Computed values

compound & symmetry & case & theory & remark & result & experimental value \\
\hline
TiSiGe & Pm & - & GGA-PBEsol & - & atomic volume 14.8 Å³ per atom & - \\
C49 hafnium digermanide & - & (1 0 0) facet, 3.8 Å slab & HSE & - & work function 4.43 eV & - \\
RhPt3Sb8 & R-3 & - & OFR2 & doubtful & N(E) within ~0.4 eV of EF 0.393 states/eV per atom & - \\
Au2SnBi & P-6m2 & (11-20) surface, 8.9 Å film & r2SCAN+SOC & - & work function 4.40 eV & - \\
YScGa & P4/nmm & (1 0 0) facet, 10.6 Å slab & LDA & - & N(E) within ~0.2 eV of EF 1.774 states/eV per atom & - \\
TiTa₅Pt₂ & P4̄m2 & - & r²SCAN & - & bulk modulus K 231 GPa & - \\
LaScAl2 & P4/mmm & Zn substituting for Al, 25% Zn & GGA-PBEsol & - & N(E) within ~0.4 eV of EF 0.654 states/eV per atom & - \\
KNaSmNbO5 & P4/nmm & - & HSE & - & net magnetic moment μ 0.56 μB per atom & - \\
Mg₃Ga₂SnO₈ & Cm & Snᵢ⁰ center, 28-atom supercell, elemental reference states & mBEEF & doubtful: it includes the strain energy of another functional's geometry & formation enthalpy 7.80 eV & - \\
Zr₃Ti₃GaSb₂ & P6̄2m & - & HSE & - & bulk modulus K 127 GPa & - \\
alpha-lithium antimonide & - & Hg_Li center (9-fold site), 4.17% Hg substitution & LDA & doubtful & total spin magnetic moment of the cell 0.000 μB; largest single-site spin moment (m_max) 0.000 μB & - \\
Sb₈Se₃ & C2/m & V_Sb⁰ center (site 1 of 4), 44-atom supercell, Se-rich conditions & r2SCAN+rVV10 & doubtful: it includes the strain energy of another functional's geometry & formation enthalpy 1.14 eV & - \\
PdCu2In & P4/mmm & - & GAM & - & N(E) within ~0.4 eV of EF 0.372 states/eV per atom & - \\
La2PtGa & P21/m & (100) surface, 11.4 Å film & r²SCAN & - & N(E) within ~0.2 eV of EF 0.873 states/eV per atom & - \\
Sc₂SiS & R3̄m & (112̄0) facet, 5.5 Å slab & r2SCAN+rVV10 & - & calculated band gap 0.00 eV & - \\
Y₃As₂Bi & P3̄m1 & - & OFR2 & - & N(E) within ~0.2 eV of EF 0.177 states/eV per atom & - \\
titanium disulfide & P6₃mc & 2D slab, layer number N = 1 & r2SCAN+D3(BJ) & - & heat of formation -1.50 eV/atom & - \\
Si₆C₅Ge & C222 & - & evGW@r2SCAN & - & calculated largest gap near EF 0.855 eV; calculated energy of the lowest unoccupied state relative to the highest occupied state 0.855 eV & - \\
Ti₄Ge₂SnPb & P2/m & - & GGA-PBEsol & - & atomic volume 19.0 Å³ per atom & - \\
MgZn₅S₅Se & P3m1 & V_Se⁰ center, calculated in a cell of 48 atoms & HISS & - & calculated largest gap near EF 2.024 eV; calculated energy of the lowest unoccupied state relative to the highest occupied state 2.024 eV & - \\
ScAsS4 & P-1 & - & PET-OMAD-S+D3(BJ) (machine-learned potential) & - & Hill shear modulus 21.00 GPa; polycrystalline Young's modulus (Hill) 51.52 GPa; ω_max(Γ) of the simulation cell 445.3 1/cm; polycrystalline Poisson's ratio ν (Hill average) 0.226 & - \\
Hf₂MoPtSi₂ & Pmn2₁ & - & BEEF-vdW & doubtful: it includes the strain energy of another functional's geometry & heat of formation -0.81 eV/atom & - \\
Zr₂TaSe₆ & - & V_Zr⁰ center in a sheet, calculated in a cell of 36 atoms & r²SCAN & - & N(E) within ~0.4 eV of EF 0.084 states/eV per atom & - \\
3R-niobium diselenide & R3m & - & rev-vdW-DF2 & - & atomic volume 21.8 Å³ per atom & volume 21.62 Å³/atom (diffraction) \\
Ba₂Bi & I4/mmm & - & LDA & - & N(E) within ~0.4 eV of EF 0.699 states/eV per atom & - \\
Ba₂MgAsSb & - & thin film exposing the (100) face, thickness ≈ 10 Å, indices referred to the ordered cell, Sr substituted for the outermost Ba & vdW-DF3-opt2 & - & conduction band minimum below the vacuum level 3.22 eV & - \\
TaSn2S6 & C2/m & sheet, 1 layer & BEEF-vdW & - & N(E) within ~0.2 eV of EF 0.184 states/eV per atom & - \\
Ni5Al3 & Cmmm & Pd substituting for Ni (next to 6 Al and 6 Ni), 1 in 20 & r²SCAN & - & N(E) within ~0.4 eV of EF 0.433 states/eV per atom & - \\
Hf₆Sb₂As & P6̄2m & (101̄0) facet, 12.9 Å slab & GGA-PBEsol & - & work function 4.04 eV & - \\
SrMgAlSn₂ & I4̄m2 & - & r2SCAN+SOC & - & N(E) within ~0.4 eV of EF 0.340 states/eV per atom & - \\
Hf6Zn7 & R-3m & (10-11) surface, 13.3 Å film & r²SCAN & - & surface energy 1.98 J/m2 & - \\
Tl₂ZrBr₆ & - & thin film exposing the (001) face, ~12 Å thick, indexed on the ordered crystal's axes & r²SCAN & - & ionisation energy 6.79 eV & - \\